With DFT (PBEsol), we obtain for Zr8W [I4/mmm, #139] a density of states within about 0.2 eV of the Fermi energy of 1.527 states/eV per atom.
With TASK, we obtain for ICl3 [P-1, #2] a hole conductivity effective mass (directional harmonic mean) of 2.503 m0.
Calculations on V3Mn4Si [R-3m, #166] (uniaxial strain ε = +1% along [1-100]) with DFT (PBEsol) yield a unit-cell parameter c of 19.56 Å, a mass per unit volume of 7.380 g/cm^3, an average nearest-neighbor distance of 2.419 Å, a shortest V nearest-neighbour distance of 2.406 Å, a largest V–ligand distance in the first coordination shell of 2.870 Å and a mean lateral strain ε_lat of -0.291 %.
With DFT (PBEsol), we obtain for CaIr2Ga2 [P4/mbm, #127] a density of states within about 0.2 eV of the Fermi energy of 0.279 states/eV per atom.
Calculations on MnCu3Zn4 [P4/mmm, #123] ((100) biaxial strain, ε = -1.5%) with PBEsol+DMFT yield a maximum long-time d-shell magnetic moment in the paramagnetic phase of 2.592 μ_B and a largest instantaneous d-electron local moment of 2.960 μ_B.
With PBEsol+DMFT, we obtain for RbCrSe2O8 [P-3, #147] a calculated energy band gap of 3.20 eV.
Calculations on ordered Si0.5Ge0.5 [I-4m2, #119] with DFT (LDA) yield an atomic volume of 16.3 Å³ per atom.
With PET-MAD-S 1.6 (machine-learned potential), we obtain for Zr6GeSb2 [P-62m, #189] (P-62m atomic arrangement with 42% mixed pairs) a polycrystalline shear modulus in the Voigt-Reuss-Hill approximation of 46.29 GPa, an E_VRH of 122.4 GPa, a C11 of 177.3 GPa, a C12 of 81.17 GPa, a C13 of 94.10 GPa and a C33 of 144.3 GPa.
With MACE-MPA-0 (machine-learned potential), we obtain for ZrNbMo2N4 [P-3m1, #164] (remark: without LO-TO splitting) a top zone-centre optical mode of 533 1/cm.
With DFT (PBEsol), we obtain for Ni5CuAl4 [P4/mmm, #123] a formation enthalpy of -0.56 eV per atom.
With vdW-DF-cx, we obtain for LaYAl2O6 [P4/mmm, #123] an average electron effective mass of 0.49 m0.
Calculations on O [C2/m, #12] (at p = 6 GPa) with r2SCAN+D3(BJ) (remark: doubtful) yield a hole conductivity effective mass (directional harmonic mean) of 1.973 m0.
With hybrid DFT (HSE06), we obtain for HfMnPd6 [P4/mmm] a calculated energy band gap of 0.00 eV.
With DFT (PBEsol), we obtain for Sc5Ag4Al [P4/mmm, #123] (remark: doubtful: the average over energy may be far from the value at the Fermi level itself, and can even change the other way) a density of states within about 0.2 eV of the Fermi energy of 0.765 states/eV per atom.
Calculations on KAg3ZrSe2S2 [Cmm2, #35] ((001) biaxial strain, ε = +2%) with DFT (r2SCAN) yield an atomic volume of 28.6 Å³ per atom.
With DFT (LDA), we obtain for Mg3TaAu4 [P4/mmm, #123] an atomic volume of 16.7 Å³ per atom.
With hybrid DFT (HSE06), we obtain for NbSn2 [Fddd, #70] a density of states within about 0.4 eV of the Fermi energy of 0.409 states/eV per atom.
With PET-OMAD-S (machine-learned potential), we obtain for ordered In0.5Ga0.5Sb0.5As0.5 [Pmm2, #25] an atomic volume of 28.4 Å³ per atom.
With rSCAN, we obtain for ordered VSe0.25Te1.75 [P3m1, #156] (in the Mo4SeTe7 lattice) a net magnetic moment μ of 0.33 μ_B/atom.
Calculations on Nb3VAu2 [P1, #1] with vdW-DF3-opt1 yield a calculated energy band gap of 0.00 eV.
With HSE12s, we obtain for Hf5Os4Co [P4/mmm, #123] a calculated energy band gap of 0.00 eV.
Calculations on Cd7Se5Te2 [R3m, #160] with DFT (r2SCAN) yield a formation enthalpy of -0.68 eV per atom.
Calculations on Ca2W2N5 [C2/m, #12] (applied [010]–[001] shear of +3%) with DFT (r2SCAN) yield an average nearest-neighbor distance of 1.972 Å, a shortest W nearest-neighbour distance of 1.778 Å and a largest W–ligand distance in the first coordination shell of 2.133 Å.
Calculations on C6H6IP [P21/m, #11] (uniaxial strain ε = -2.4% along [010]) with TASK yield a calculated direct band gap of 3.640 eV.
With SOGGA11, we obtain for LaBiO4 [C2/c, #15] (remark: doubtful: it includes the strain energy of another functional's geometry) a formation enthalpy of -1.62 eV per atom.
Calculations on wurtz-stannite MgCu2SiSe4 with DFT (r2SCAN) yield an atomic volume of 21.9 Å³ per atom. In the lab, it shows a volume of 21.98 Å³/atom (293 K, diffraction).
With DFT (PBEsol), we obtain for Ni8Al2P [Immm, #71] (uniaxial strain ε = -1.2% along [100]) an atomic volume of 11.1 Å³ per atom.
Calculations on IrSn8 [P-62m] with DFT (PBEsol) yield an atomic volume of 25.1 Å³ per atom.
Calculations on ordered In1.5Ga0.5Ge2O7 [R-3m, #166] with DFT (r2SCAN) yield a hole conductivity effective mass (directional harmonic mean) of 2.324 m0.
With MACE-MPA-0 (machine-learned potential), we obtain for HgPbTe2 [P-4m2] a C11 of 36.82 GPa, a C12 of 24.77 GPa, a C13 of 29.43 GPa, a C33 of 38.79 GPa and a C44 of -8.41 GPa.
With DFT (PBEsol), we obtain for CoSiPt4 [Cmmm, #65] a net magnetic moment μ of 0.33 μ_B/atom.
Calculations on Ti6In2C [Fm-3m] with MACE-MPA-0 (machine-learned potential) yield a formation enthalpy of -0.36 eV per atom.